Within PBEsol, L12 ScPt<sub>3</sub> (compare: mixture) is found to have an E<sub>g</sub> (PBEsol) of 0.00 eV.
CuAl2-type iron digermanide (compare: elements) was studied in RPBE, where its DFT-RPBE band gap energy E<sub>g</sub> equals 0.00 eV. As measured, it has a band gap of 0 eV (metallic, no gap).